{"formula": "TiPtCu", "sg": "#129", "xc": "N12", "volume [Å³/atom]": 14.4}
{"formula": "lonsdaleite germanium", "case": "(11-20) plane strained biaxially by +1.2%", "experimental value": "unstrained Ge (Fd-3m): volume = 22.63 Å³/atom (298 K, diffraction)", "xc": "optB88-vdW", "volume [Å³/atom]": 24.7}
{"formula": "La4Pt2Zn3Ag3", "sg": "#42", "xc": "rev-vdW-DF2", "remark": "doubtful: it includes the strain energy of another functional's geometry", "formation energy [eV/atom]": -0.61}
{"formula": "La2TiNbGe2", "sg": "#115", "case": "(001) plane strained biaxially by -1%", "xc": "r2SCAN", "lowest optical phonon at the zone centre (negative if imaginary) [cm⁻¹]": 78.65}
{"formula": "Mg2Al3GaO8", "sg": "#8", "xc": "HSE06+BSE", "refractive index at 589 nm with excitons": 1.843}
{"formula": "LaTlS2", "sg": "#160", "xc": "PBEsol", "lowest optical phonon at the zone centre (negative if imaginary) [cm⁻¹]": 43.36, "mean electronic relative permittivity": 7.489, "mean lattice thermal conductivity at 300 K [W/(m K)]": 1.154, "lattice thermal conductivity across the c axis at 300 K [W/(m K)]": 1.473, "lattice thermal conductivity along the c axis at 300 K [W/(m K)]": 0.516, "mean lattice thermal conductivity at 300 K with a single isotope of each element [W/(m K)]": 1.156}
{"formula": "Ca2MoSeO8", "sg": "#82", "xc": "r2SCAN", "formation energy [eV/atom]": -2.32}
{"formula": "Ga2BP3", "sg": "#119", "xc": "HSE06", "computed smallest direct gap [eV]": 1.475}
{"formula": "Ba2Ga4Te5Se3", "sg": "#6", "xc": "PBEsol", "volume [Å³/atom]": 31.8}
{"formula": "CaAgSn3", "sg": "#107", "xc": "PBEsol", "remark": "without LO-TO splitting", "highest zone-center phonon frequency [cm-1]": 187}
{"formula": "MgZrRu4", "sg": "#216", "case": "(001) plane strained biaxially by +2%", "xc": "PBEsol", "volume [Å³/atom]": 15.9}
{"formula": "Ca2IrCuC", "sg": "#123", "xc": "PET-OMat-S (machine-learned potential)", "lowest optical phonon at the zone centre (negative if imaginary) [cm⁻¹]": 11.87}
{"formula": "Ba2SrNa", "sg": "#216", "xc": "MACE-MPA-0 (machine-learned potential)", "remark": "without LO-TO splitting", "highest zone-center phonon frequency [cm-1]": 85}
{"formula": "SrPt2Cd3", "sg": "#191", "xc": "WC", "density of states within about 0.2 eV of the Fermi level [states/eV per atom]": 0.378}
{"formula": "NiPt3Si8", "sg": "#221", "xc": "r2SCAN", "density [g/cm³]": 7.878, "mean distance to the nearest neighbour [Å]": 2.402, "lattice constant a [Å]": 5.678, "mean distance from the Ni site to its 8 nearest neighbours [Å]": 2.373}
{"formula": "SrAgSi", "sg": "#194", "xc": "PBEsol", "remark": "without LO-TO splitting", "highest zone-center phonon frequency [cm-1]": 288}
{"formula": "Ba3CuN2O", "sg": "#123", "xc": "r2SCAN", "remark": "doubtful: a missing or small moment may come from starting with too little spin, or none", "computed band gap [eV]": 0.00}
{"formula": "Y2In2Se5S", "sg": "Cm", "xc": "r²SCAN+D3(BJ)", "formation energy [eV/atom]": -1.43}
{"formula": "Pb2SnCl6", "sg": "#166", "xc": "vdW-DF3-opt1", "formation energy [eV/atom]": -1.23}
{"formula": "Na2HgSiSe4", "sg": "#121", "xc": "BLYP", "lowest optical phonon at the zone centre (negative if imaginary) [cm⁻¹]": 30.29}
{"formula": "In3Ga3N2P2As2", "sg": "#1", "xc": "PET-MAD-S 1.6 (machine-learned potential)", "formation energy [eV/atom]": -0.22}
{"formula": "HgZn7Te8", "sg": "#156", "xc": "PBEsol", "hole mass (harmonic mean over directions) [m_e]": 0.222, "shear modulus (Hill average) [GPa]": 22.22, "Young's modulus (Hill average) [GPa]": 57.89, "elastic constant C11 [GPa]": 79.79, "elastic constant C12 [GPa]": 36.12}
{"formula": "magnesium orthotitanate", "sg": "#164", "case": "+4.5% shear deformation between [1-100] and [0001]", "experimental value": "unstrained Mg2TiO4 (cubic, Fd-3m): refractive index = 1.959 (at 589 nm)", "xc": "HSE06+BSE", "binding energy of the lowest direct exciton [eV]": 1.926, "energy of the lowest bright exciton [eV]": 4.461, "refractive index at 589 nm with excitons": 1.919}
{"formula": "GaB2P2Sb", "sg": "#156", "case": "pressure: 20 GPa", "xc": "r2SCAN", "volume [Å³/atom]": 14.5}